{"formula": "orthorhombic BaCoO2", "sg": "Cmme", "experiment": "BaCoO2 (P3121): volume = 16.62 Å³/atom (diffraction)", "xc": "rigid-ion Morse (force field)", "volume per atom [Å^3/atom]": 15}
{"formula": "C6H6In2I2Se4", "sg": "P-1", "case": "at 1 GPa", "xc": "CHGNet 0.3.0+D3(BJ) (machine-learned potential)", "volume per atom [Å^3/atom]": 17}